GdSi in Pnma, No. 62
functional: r2SCAN
volume: 22.3 Å³/atom
experiment: volume = 22.12 Å³/atom (diffraction)

KCuMn₃S₄ in Ima2, No. 46
functional: PBE
volume: 23.5 Å³/atom

MgMnTeO₆ in P312, No. 149
functional: r2SCAN+U
volume: 10.8 Å³/atom

Li2NiMn2TiO8 in C2/m
functional: r2SCAN+U
volume: 10.0 Å³/atom

ZrOsSi in P6̄2m, No. 189
functional: r2SCAN
volume: 15.9 Å³/atom

SrPd₅H₆ in P3m1, No. 156
functional: r2SCAN
volume: 11.2 Å³/atom

V4Os2BeGa in Pm
functional: r2SCAN
volume: 12.8 Å³/atom

MnP₂O₅F₂ in C2, No. 5
functional: r2SCAN+U
volume: 13.9 Å³/atom

BaCaCuHgO₄ in P4mm, No. 99
functional: r2SCAN
volume: 16.8 Å³/atom

CaY₂S₄ in Imma, No. 74
functional: r2SCAN
volume: 25.3 Å³/atom

CaZn₂Sb₂ in P3̄m1, No. 164
functional: r2SCAN
volume: 25.5 Å³/atom
experiment: volume = 25.50 Å³/atom (diffraction)

LaBi₃O₂Se₄ in R3m, No. 160
functional: HSE06+D3
volume: 23.3 Å³/atom

BaFeO3 in I4/mcm
functional: r2SCAN+U
volume: 12.5 Å³/atom
experiment: BaFeO3 (R3m): volume = 13.08 Å³/atom (293 K, diffraction)

AlCrSbO₆ in C2/m, No. 12
functional: r2SCAN+U
volume: 10.0 Å³/atom

Rb2Be3(CN2)4 in C2
functional: r2SCAN
volume: 14.5 Å³/atom

LiSr₂Mg₂N₃ in R3̄m, No. 166
functional: r2SCAN+rVV10
volume: 16.3 Å³/atom

Ca₂Pt₃O₈ in R3̄m, No. 166
functional: HSE06
volume: 13.1 Å³/atom
experiment: volume = 13.13 Å³/atom (diffraction)

ordered W₀.₅Mo₀.₅NiP₂ in Pmmn, No. 59
functional: r2SCAN
volume: 13.4 Å³/atom

ZrNi3 in Pmmn
functional: PBE
volume: 13.3 Å³/atom
experiment: ZrNi3 (P63/mmc): volume = 13.27 Å³/atom (diffraction)

K₃Au₅In in Imma, No. 74
functional: PBE
volume: 27.0 Å³/atom
experiment: volume = 25.80 Å³/atom (293 K, diffraction)

LiLaFeTe3 in Cmcm
functional: r2SCAN
volume: 26.3 Å³/atom

KNaHf₂O₅ in Cmcm, No. 63
functional: r2SCANh
volume: 13.6 Å³/atom

Mn₂WO₆ in P3̄1c, No. 163
functional: PBE
volume: 10.8 Å³/atom

MgRh₇H₂ in P4/mmm, No. 123
functional: PBE
volume: 12.0 Å³/atom